## MgMo2Pt3 in P4/mmm
optB88-vdW results
remark: doubtful: it includes the strain energy of another functional's geometry
ΔEf: -0.5 eV per atom

## chalcopyrite CuGaSe2 in I-42d
PBE0 results
calculated smallest valence-to-conduction band gap at the same k-point: 2.019 eV
experiment: band gap 1.63 eV

## Ti4CN3 in No. 65
r²SCAN results
unit cell dimension a: 6.019 Å
cell parameter along the b axis: 8.521 Å
c-axis lattice parameter: 3.005 Å
D_calc: 5.290 g cm⁻³
mean NN distance: 2.118 Å

## Cd2GeSiSb4 in No. 82
PBEsol results
volume: 30 Å3/atom

## Ni3Sn in No. 194
r²SCAN results
density of electronic states g(E) within roughly 0.2 eV on either side of the Fermi level: 0.567 states/eV per atom

## MgWS4 in No. 13, -4.5% (100) biaxial strain
TASK results
calculated band gap Eg: 0.5 eV

## Ta2Si3C5 in No. 156, under uniaxial strain of -0.75% in the [0001] direction
r²SCAN results
strain averaged over the two transverse directions: 0.151 %

## Hf3Mo2Pd in No. 123, lattice fixed to that of Nb3Mo2Pd
PBEsol results
electron-phonon resistivity at 300 K: 20 micro-ohm cm

## CdGaAsSe in R3m
evGW0@r2SCAN results
calculated band gap Eg: 1.2 eV

## 6H-silicon carbide in No. 186, -0.5% (10-10) biaxial strain
r²SCAN results
volume: 10 Å3/atom
experiment: unstrained SiC (6-layer polytype, P63mc): volume 10.36 Å³/atom (diffraction)

## BaAsO3 in R3m
vdW-DF3-opt1 results
volume: 17 Å3/atom

## Ba3Al2Zn in No. 123
HSE06 results
volume: 36 Å3/atom